Experiment gives Ir (Fm-3m) a product of resistivity and mean free path of 3.8 10⁻¹⁶ Ω m² (film, 295 K, by Fuchs' model, Fuchs-Sondheimer fit of resistivity against thickness).
Q: What does LDA (VWN) give for fcc Ir (Fm-3m)?
A: The mean density of states in a window of roughly ±0.4 eV centred on E$_{F}$ is 0.935 states/eV per atom, the free-carrier plasma energy averaged over all directions is 10.77 eV and the orientationally averaged ρλ figure of merit is 3.657 10⁻¹⁶ Ω m².

Task: estimate the LDA result for a neutral Ni vacancy (VNi) (6-fold site) in ZrNi$_{5}$ (F$\bar{4}$3m, #216) (24-atom cell) (remark: doubtful).
Answer: mean density of states in a window of roughly ±0.4 eV centred on E$_{F}$ 1.113 states/eV per atom, spin polarization around the Fermi energy -2.70 % and total magnetic moment per cell 0.382 Bohr magnetons

Q: What does LDA (VWN) give for a Ni-on-Pd substitution (NiPd) in CsCl-type LiPd (1 in 16)?
A: The mean density of states in a window of roughly ±0.4 eV centred on E$_{F}$ is 0.392 states/eV per atom.

Q: What does PBEsol give for a Sb-on-S substitution (SbS) in ordered HgS$_{0.5}$Te$_{0.5}$ (R3m, #160) (1 in 7)?
A: The mean density of states in a window of roughly ±0.4 eV centred on E$_{F}$ is 0.240 states/eV per atom.

Task: estimate the PBE result for the SrPtAs (11$\bar{2}$0) surface (P6$_{3}$/mmc, #194) (8.6 Å film).
Answer: mean density of states in a window of roughly ±0.4 eV centred on E$_{F}$ 0.683 states/eV per atom

Q: What does PBEsol give for neutral interstitial C (C$_{\mathrm{i}}$) in TiC (R$\bar{3}$m, #166) (under +3% of biaxial strain in the (111) plane, 32-atom cell)?
A: The mean density of states in a window of roughly ±0.4 eV centred on E$_{F}$ is 0.199 states/eV per atom.

Task: estimate the PBE result for an Au-on-Ni substitution (AuNi) in FeCo$_{2}$Ni (P4/mmm, #123) (25% Au).
Answer: mean density of states in a window of roughly ±0.4 eV centred on E$_{F}$ 0.899 states/eV per atom, spin polarization around the Fermi energy -48.12 %, total magnetic moment per cell 25.04 Bohr magnetons and largest atomic spin magnetic moment 2.664 Bohr magnetons

Task: estimate the r2SCAN result for Ta$_{2}$NbGe$_{6}$ (C222, #21).
Answer: mean density of states in a window of roughly ±0.4 eV centred on E$_{F}$ 0.316 states/eV per atom and energy of mixing ΔE$_{mix}$ (reference states: TaGe$_{2}$ and NbGe$_{2}$, both in space group P6222) -1.130 meV atom⁻¹

Task: estimate the PBE result for a neutral Hf vacancy (VHf) in Hf$_{2}$Si (I4/mcm, #140) (24-atom cell).
Answer: mean density of states in a window of roughly ±0.4 eV centred on E$_{F}$ 0.649 states/eV per atom

Task: estimate the PBE result for Ba$_{2}$ZrTaO$_{6}$ (Fm$\bar{3}$m, #225).
Answer: mean density of states in a window of roughly ±0.4 eV centred on E$_{F}$ 0.203 states/eV per atom and energy of mixing ΔE$_{mix}$ (reference states: BaZrO$_{3}$ and BaTaO$_{3}$, both in space group Pm$\bar{3}$m) -5.530 meV atom⁻¹

Q: What does r2SCAN give for TiMoCo$_{2}$Si$_{2}$ (Pmn2$_{1}$, #31)?
A: The mean density of states in a window of roughly ±0.4 eV centred on E$_{F}$ is 0.573 states/eV per atom.

Task: estimate the r2SCAN result for Pt3Ni5Si8 (Pm).
Answer: mean density of states in a window of roughly ±0.4 eV centred on E$_{F}$ 0.288 states/eV per atom

Q: What does PBE give for a neutral Ti-on-Hf antisite (TiHf) in ordered Hf$_{0.75}$Ti$_{0.25}$N (Pm$\bar{3}$m, #221) (32-atom cell)?
A: The mean density of states in a window of roughly ±0.4 eV centred on E$_{F}$ is 0.380 states/eV per atom.

Q: What does PBE+D3 give for ordered Sn$_{0.5}$Ge$_{0.5}$ (P2$_{1}$/m, #11)?
A: The mean density of states in a window of roughly ±0.4 eV centred on E$_{F}$ is 0.109 states/eV per atom.

Q: What does r2SCAN give for a C-on-N substitution (CN) (next to 1 Mo and 2 W) in WMo$_{2}$AlN$_{4}$ (P1, #1) (1 in 12)?
A: The mean density of states in a window of roughly ±0.4 eV centred on E$_{F}$ is 0.375 states/eV per atom.

Task: estimate the LDA result for a P-on-S substitution (PS) (site 1 of 4) in NbMo$_{3}$S$_{8}$ (Pmm2, #25) (1 in 16).
Answer: mean density of states in a window of roughly ±0.4 eV centred on E$_{F}$ 0.296 states/eV per atom

Task: estimate the MS2 result for a substitutional Co impurity (CoFe) in Fe (Cmcm, #63) (under +1.5% of biaxial strain in the (10-10) plane, 12.5% Co) (remark: doubtful).
Answer: mean density of states in a window of roughly ±0.4 eV centred on E$_{F}$ 1.441 states/eV per atom

Q: What does r2SCAN give for a Mn-on-W substitution (MnW) in ThWB$_{4}$ (Cmmm, #65) (1 in 4)?
A: The mean density of states in a window of roughly ±0.4 eV centred on E$_{F}$ is 0.261 states/eV per atom, the spin polarization around the Fermi energy is 23.98 %, the total magnetic moment per cell is 3.149 Bohr magnetons and the largest atomic spin magnetic moment is 3.146 Bohr magnetons.

Q: What does r²SCAN+SOC give for TaNbS4 (P-6m2) (remark: doubtful)?
A: The mean density of states in a window of roughly ±0.4 eV centred on E$_{F}$ is 0.634 states/eV per atom.

Task: estimate the PBEsol result for Fe substituting for Ni (site 3 of 3) in PdNi3Si4 (Pm) (1 in 12).
Answer: mean density of states in a window of roughly ±0.4 eV centred on E$_{F}$ 0.295 states/eV per atom

Q: What does r2SCAN give for a Ni-on-Si substitution (NiSi) in TiSi (Cmmm, #65) (1 in 16)?
A: The mean density of states in a window of roughly ±0.4 eV centred on E$_{F}$ is 0.566 states/eV per atom.

Q: What does PBE give for Ge$_{2}$Si$_{3}$C$_{3}$Sn$_{2}$ (R3m, #160)?
A: The mean density of states in a window of roughly ±0.4 eV centred on E$_{F}$ is 0.070 states/eV per atom.

Q: What does LDA give for a Mn-on-Fe substitution (MnFe) in FeCoNi$_{2}$B$_{4}$ (Pm, #6) (1 in 4)?
A: The mean density of states in a window of roughly ±0.4 eV centred on E$_{F}$ is 0.409 states/eV per atom.

Q: What does PBE give for a Zr-on-Nb substitution (ZrNb) in ScTaNb$_{2}$Re$_{2}$ (Imm2, #44) (25% Zr)?
A: The mean density of states in a window of roughly ±0.4 eV centred on E$_{F}$ is 0.602 states/eV per atom.